With PBEsol, we obtain for a 2D slab of VSe₂ (+1% uniaxial strain along a shortest lattice vector, other dimensions held) (remark: not the ground state; doubtful) a N(E) within ~0.2 eV of EF of 0.696 states/eV per atom, an electron spin polarization in an energy window around EF of -11.49 % and a largest atomic spin magnetic moment of 0.312 μ_B.
With PBE, we obtain for Si₂CGe (#160) (-0.8% biaxial strain in the (0001) plane) a N(E) within ~0.2 eV of EF of 0.221 states/eV per atom and a direction-averaged in-plane stress σip (positive for tension) of -0.309 GPa.
With r2SCAN, we obtain for NbW₂C₃ (#156) (P3m1 order with 17% unlike pairs) a cell volume per atom of 13.1 Å^3/atom.
Calculations on YAl₃ (#225) with rev-vdW-DF2 yield a N(E) within ~0.2 eV of EF of 0.586 states/eV per atom.
With r2SCAN, we obtain for rock-salt ScN (#225) (+3% uniaxial strain along [001], other dimensions held) an E(ε) − E(0) of 11.81 meV/atom and a uniaxial stress (tension positive) of 10.42 GPa.
Calculations on ZrGeO₄ (#125) with PBEsol yield a bulk modulus of 234 GPa. In the lab, ZrGeO4 (I41/a) shows a bulk modulus of 238 GPa (high-pressure angle-dispersive powder X-ray diffraction).
Calculations on LaCuOS (P4/nmm) (+1% biaxial strain in the (001) plane) with PET-OMAD-S (machine-learned potential) yield an E(ε) − E(0) of 1.360 meV/atom and a direction-averaged in-plane stress σip (positive for tension) of 1.395 GPa.
With HSE06@PBE, we obtain for SrIn₂P₂ (#194) (-1.5% uniaxial strain along [0001]) a calculated energy gap of 0.91 eV.
With PET-OMat-S (machine-learned potential), we obtain for Ga₂AlN₃ (#186) an energy difference ΔE with respect to the P3m1 arrangement having 17% dissimilar-atom pairs of 0.512 meV/atom.
Calculations on CuAlCl₄ (#10) with PBE+D3(BJ) yield a cell volume per atom of 20.8 Å^3/atom. When CuAlCl4 (Pna21) is measured, the volume is 25.06 Å³/atom (293 K, diffraction).
With PBEsol, we obtain for Mn₃Ru₃In₂C₂ (#99) (+1.2% shear strain between [001] and [110]) a N(E) within ~0.2 eV of EF of 0.648 states/eV per atom, an electron spin polarization in an energy window around EF of -20.78 %, a largest atomic spin magnetic moment of 2.541 μ_B, an E(ε) − E(0) of 0.507 meV/atom and a shearing stress of 1.120 GPa.
With PBE, we obtain for BaPr2FeS5 (I4/mcm) a cell length a of 7.935 Å and a unit cell dimension c of 13.50 Å.